First-principles data

| crystal | functional | computed VBM–CBM gap [eV] | experiment |
|---|---|---|---|
| hexagonal ScRuSi | PBE | 0.00 | ScRuSi (Pnma): band gap 0 eV (a metal, no gap) |